compound, symmetry, case, method, atomic volume [Å^3/atom], measured
GeSc4Te7, P-3m1, -, rev-vdW-DF2, 29.2, -
ordered Al1.5Ga0.5O3, R3, (0001) plane strained biaxially by +2%, GGA-PBEsol, 9.1, -
TaWSe4, P-3m1, -1.6% [1-100] uniaxial strain, PBE+D3(BJ), 20.4, -
manganese monoarsenide, Pnma, -, PET-OMat-S (machine-learned potential), 14.1, -
Pd2NiPtGe4, Pm, (100) plane strained biaxially by -3%, SevenNet-l3i5 (machine-learned potential), 15.7, -
ordered In0.6Al0.4As, R3m, (0001) plane strained biaxially by -1%, GFN1-xTB (tight binding), 24.7, -
titania, P6222, -, GGA-PBE, 20.0, TiO2 (P42/mnm): volume 10.38 Å³/atom (diffraction)
MgCdSnGeO6, R3, (0001) plane strained biaxially by -1.5%, vdW-DF-cx, 11.2, -
fcc ruthenium metal, -, -, GGA-PBE, 13.8, Ru (P63/mmc): volume 13.57 Å³/atom (diffraction)
HfZrGe2Se8, C222, -, GGA-PBE, 28.6, -
C40 tantalum digermanide, -, -, GGA-PBEsol, 15.8, volume 15.79 Å³/atom (diffraction)
β-InGaO3, -, (001) plane strained biaxially by +1.5%, GGA-PBEsol, 12.6, unstrained InGaO3 (P63/mmc): volume 11.42 Å³/atom (diffraction)